When tetragonal AlTiNbO6 [P42nm] is calculated with DFT-r2SCAN, the atomic volume is 10.3 Å³ per atom.

When hexagonal LiBa2InTe3 [P63mc] is calculated with r2SCAN+rVV10, the atomic volume is 36.2 Å³ per atom.

Experimentally, SrAl2O(BO3)2 (R32) has a volume of 13.84 Å³/atom (diffraction). When rhombohedral SrAl2O(BO3)2 [R32] is calculated with PBE0, the atomic volume is 13.9 Å³ per atom.

We ran DFT-r2SCAN on rhombohedral Cs2Au5In8 [R-3m] and found that its atomic volume is 29.3 Å³ per atom.

When cubic Ba3V2Se8 [I-43d] is calculated with DFT-r2SCAN, the atomic volume is 32.8 Å³ per atom.

We ran DFT-r2SCAN on cubic PdSi3P4 [P-43m] and found that its atomic volume is 18.3 Å³ per atom.

When orthorhombic Sr2PbTi4SnO12 [Pmm2] is calculated with DFT-r2SCAN, the atomic volume is 13.2 Å³ per atom.

We ran r2SCAN+U on VSbO3 [Pnma] and found that its atomic volume is 11.8 Å³ per atom.

When monoclinic TlIn2P3S12 [C2] is calculated with r2SCAN+rVV10, the atomic volume is 24.2 Å³ per atom.

When TlBaMg3V3O12 [Imma] is calculated with DFT-r2SCAN, the atomic volume is 13.4 Å³ per atom.

In experiments on (SF3)(BF4) (Pnma), the volume is 13.77 Å³/atom (diffraction). We ran r2SCAN+rVV10 on trigonal (SF3)(BF4) [P3] and found that its atomic volume is 13.3 Å³ per atom.

When HfTa8Pt8AuAl9 [P31m] is calculated with DFT-r2SCAN, the atomic volume is 18.5 Å³ per atom.

When tetragonal Pb3Cu2O4 [P4/mnc] is calculated with r2SCAN+U, the atomic volume is 19.1 Å³ per atom.

Experimentally, MoB2 (P6/mmm) has a volume of 8.14 Å³/atom (diffraction). When rhombohedral MoB2 [R-3m] is calculated with DFT-PBEsol, the atomic volume is 8.9 Å³ per atom.

We ran revTPSS on cubic VFe3 [Fm-3m] and found that its atomic volume is 11.2 Å³ per atom.

We ran r2SCAN+rVV10 on monoclinic RuAsSe [Pc] and found that its atomic volume is 17.6 Å³ per atom.

Experiment gives BaBr2 (Pnma) a volume of 33.90 Å³/atom (diffraction). We ran DFT-r2SCAN on cotunnite-type BaBr2 and found that its atomic volume is 34.5 Å³ per atom.

When monoclinic Cs2BeGeTe4 [Cc] is calculated with r2SCAN+rVV10, the atomic volume is 37.1 Å³ per atom.

When rhombohedral HfTaB2N [R3m] is calculated with DFT-r2SCAN, the atomic volume is 10.1 Å³ per atom.

In experiments on PtS2 (P-3m1), the volume is 18.26 Å³/atom (diffraction). We ran r2SCAN+rVV10 on cubic PtS2 [Fd-3m] and found that its atomic volume is 20.4 Å³ per atom.

As measured, CsInTe2 (C2/c) has a volume of 42.56 Å³/atom (293 K, diffraction). We ran r2SCAN+rVV10 on tetragonal CsInTe2 [I4/mcm] and found that its atomic volume is 38.8 Å³ per atom.

Experimentally, SrZnO2 (Pnma) has a volume of 13.90 Å³/atom (diffraction). We ran DFT-r2SCAN on orthorhombic SrZnO2 [Cmcm] and found that its atomic volume is 13.8 Å³ per atom.

We ran r2SCAN+U on CaCoTi2O6 [R3] and found that its atomic volume is 10.9 Å³ per atom.

We ran DFT-r2SCAN on trigonal Li7B8C8 [P-3m1] and found that its atomic volume is 7.9 Å³ per atom.